Calculated properties

According to HSE06, rhombohedral Ru₄Si₃Ge [R3] has a theoretical electronic band gap of 0.69 eV. According to r2SCAN, MgGaAs [C2] has a theoretical electronic band gap of 0.29 eV. At the HSE06 level, tetragonal YCuAs₂ (100) [I4/mmm] (9.6 Å film) shows a theoretical electronic band gap of 0.00 eV. According to HSE06, the (010) surface of Ga2AlPAs2 [Imm2] (17.8 Å film) has a theoretical electronic band gap of 1.58 eV. At the HSE06 level, trigonal V₂PdAgS₄ (112̄0) [P3̄m1] (6.2 Å film) shows a theoretical electronic band gap of 0.00 eV. According to HSE06, the (100) surface of Mg4MnSTe4 [I-4] (14.7 Å film) has a theoretical electronic band gap of 1.71 eV. At the HSE12s+SOC level, cubic TiTaW₂ [F4̄3m] shows a theoretical electronic band gap of 0.00 eV. At the PBEsol level, orthorhombic Sr₂PdO₃ (010) [Immm] (8.0 Å film) (remark: doubtful: the gap is so narrow that the bands may be crossed or inverted) shows a theoretical electronic band gap of 0.04 eV. According to HSE06, a (101)-cut slab of V₈Pt (about 11 Å thick ({310} on the underlying cubic axes), with Ta for the outermost V) has a theoretical electronic band gap of 0.00 eV. According to PBEsol, hexagonal Zr₂Fe₃Si (101̄0) [P6₃/mmc] (8.5 Å film) has a theoretical electronic band gap of 0.00 eV. At the HISS level, orthorhombic Fe₃Al₂ (010) [Fdd2] (9.2 Å film) shows a theoretical electronic band gap of 0.00 eV. At the BEEF-vdW level, hexagonal Nb₄AuSiC₂ [P6̄m2] shows a theoretical electronic band gap of 0.00 eV. According to LDA, orthorhombic GaAl₄P₄As [Imm2] has a theoretical electronic band gap of 1.25 eV. At the HSE06 level, tetragonal Hf₅MoFe₄ [P4/mmm] shows a theoretical electronic band gap of 0.00 eV. At the HSE06 level, the (100) surface of Mg2AgAlS4 [I-42m] (11.3 Å film) shows a theoretical electronic band gap of 2.52 eV. According to vdW-DF3-opt2, the (100) surface of LaAgCuGe2 [I-4m2] (8.5 Å film) has a theoretical electronic band gap of 0.00 eV. According to HSE06, a (101)-cut slab of Fe₂Co₄CGe₂ (about 12 Å thick ({111} on the underlying cubic axes), with Pt for the outermost Co) has a theoretical electronic band gap of 0.00 eV. At the PBEsol level, cubic Li₂PtAl (110) [F4̄3m] (6.4 Å film) shows a theoretical electronic band gap of 0.00 eV. At the HSE12 level, the (111) surface of V [Im-3m] (12.0 Å film) shows a theoretical electronic band gap of 0.00 eV. Experimentally, bulk V (Im-3m) has a band gap of 0 eV (a metal, no gap). According to HSE06, monoclinic Ti₈ZnSb₂ (001) [C2/m] (12.7 Å film) has a theoretical electronic band gap of 0.00 eV. According to LDA, hexagonal Mn₂Co₂SiGe [P6̄m2] has a theoretical electronic band gap of 0.00 eV. According to HISS, tetragonal Pd₈Cu (110) [I4/mmm] (5.8 Å film) has a theoretical electronic band gap of 0.00 eV. At the HSEsol level, a (010) film of LaCo2Zn5 (about 7 Å thick (on the ordered crystal's own axes), with Ga for the outermost Zn) shows a theoretical electronic band gap of 0.00 eV. According to HSE06, rhombohedral MgTi₂C (112̄0) [R3̄m] (4.6 Å film) has a theoretical electronic band gap of 0.00 eV. At the r²SCAN+SOC level, the (311) surface of W [Pm-3n] (4.4 Å film) shows a theoretical electronic band gap of 0.00 eV. As measured, bulk W (β, Pm-3n) has a band gap of 0 eV (a metal, no gap). At the MN15 level, Sr4PbO6 [R-3c] shows a theoretical electronic band gap of 4.83 eV. At the HISS level, the (110) surface of MgNbRuAl [F-43m] (17.7 Å film) shows a theoretical electronic band gap of 0.00 eV. According to HSE06, rhombohedral CaScSe₂ (112̄0) [R3̄m] (3.9 Å film) has a theoretical electronic band gap of 0.00 eV. According to r2SCAN, the (100) surface of LaYSbO2 [I4mm] (5.9 Å film) has a theoretical electronic band gap of 0.00 eV. At the HSEsol level, monoclinic CaMg₃B₁₆ [Pm] shows a theoretical electronic band gap of 0.55 eV. At the r²SCAN+D3(BJ) level, an ultrathin sheet of orthorhombic BiSbSe₃ [Pmn2₁] (3 layers) shows a theoretical electronic band gap of 1.02 eV. At the DD-r²SCANH level, monoclinic YGaCl₄ [C2/m] shows a theoretical electronic band gap of 4.88 eV.